Computed values

compound, space group, case, functional, atomic volume [Å³/atom], measured
rutile ruthenium dioxide, -, under biaxial strain of +1% in the (001) plane, DFT-LDA, 10, unstrained RuO2 (P42/mnm): volume = 10.45 Å³/atom (diffraction)
TiW2NbC4, Pmm2, at 5 GPa, r2SCAN meta-GGA, 11, -
monoclinic ZrO2, P21/c, -, SevenNet-0 (machine-learned potential), 12, "volume = 11.73 Å³/atom (298 K, diffraction)"
CsPt2Se3, R-3m, -, PET-MAD-S 1.6 (machine-learned potential), 29, -
pyrite-type PdS2, Pa-3, -, r2SCAN meta-GGA, 17, PdS2 (Pbca): volume = 18.99 Å³/atom (diffraction)
KAlRu2O6, Imm2, +1% biaxial strain in the (001) plane, DFT (PBEsol), 11, -
β-gallium nitride, -, at 3 GPa, WC, 11, GaN (P63mc) at ambient pressure: volume = 11.52 Å³/atom (diffraction)
zinc-blende gallium phosphide, -, -, r2SCAN meta-GGA, 21, volume = 20.24 Å³/atom (diffraction)
Ta3Nb4VN8, Cm, under biaxial strain of +1.2% in the (001) plane, DFT (PBEsol), 11, -
Sc2F3Br3, R3, -, SevenNet-0+D3(BJ) (machine-learned potential), 23, -
TiSi3O8, P-4m2, Pmm2 ordering, r²SCAN+D3(BJ)-ATM, 19, -
MgCdSSe, Pmm2, -, DFT (PBE), 26, -
rock-salt scandium nitride, Fm-3m, under biaxial strain of +1.5% in the (001) plane, TPSS, 12, unstrained ScN (Fm-3m): volume = 11.39 Å³/atom (diffraction)
bismuth sulfide, R-3m, +2% uniaxial strain parallel to [11-20], CHGNet 0.3.0+D3(BJ) (machine-learned potential), 25, unstrained Bi2S3 (Pnma): volume = 25.35 Å³/atom (diffraction)
wurtzite indium antimonide, -, under biaxial strain of +1.2% in the (11-20) plane, rSCAN, 36, unstrained InSb (F-43m): volume = 33.85 Å³/atom (diffraction)
WSTe, R3m, -, PET-OMat-S+D3(BJ) (machine-learned potential), 21, -
ordered Sn0.25Ge0.75S, Cm, -, DFT-LDA, 20, -
L10 NiFe, P4/mmm, +3% biaxial strain in the (110) plane, DFT-LDA, 11, unstrained NiFe (P4/mmm): volume = 11.49 Å³/atom (diffraction)
HfNbO4, I41md, -, DFT (PBE), 12, -
orthorhombic calcium titanate, Pnma, -1% uniaxial strain parallel to [001], WC, 11, unstrained CaTiO3 (Pnma): volume = 11.17 Å³/atom (diffraction)
ordered Sn0.5Si0.5O2, I-4, -, MACE-MPA-0 (machine-learned potential), 19, -
SnH, P4_2/mmc, -, DFT (PBEsol), 16, -
InGaSb2, P3m1, -, LAK, 34, -
NbNiSi, F-43m, at 4.5 GPa, PET-OMAD-S (machine-learned potential), 14, -
ZrVSiGe, Pmm2, -, DFT (PBE), 17, -
SrHfCu2Sb4, P4mm, at 4 GPa, DFT (PBE), 22, -
MgZn5O6, P-4m2, +0.75% uniaxial strain parallel to [100], rigid-ion Morse (force field), 12, -
SrCaZr2O6, P4/mmm, -, DFT (PBE), 14, -
CaMnBi2, I-4m2, +3% uniaxial strain parallel to [100], DFT (PBEsol), 26, unstrained CaMnBi2 (P4/nmm): volume = 28.05 Å³/atom (diffraction)
FePtMn2, F-43m, -, DFT (PBEsol), 13, -
ZnGeN2, P21/c, +2% uniaxial strain along [100], DFT (PBE), 13, unstrained ZnGeN2 (Pna21): volume = 11.40 Å³/atom (diffraction)
Ta4CN, P312, -, PET-OMat-S (machine-learned potential), 14, -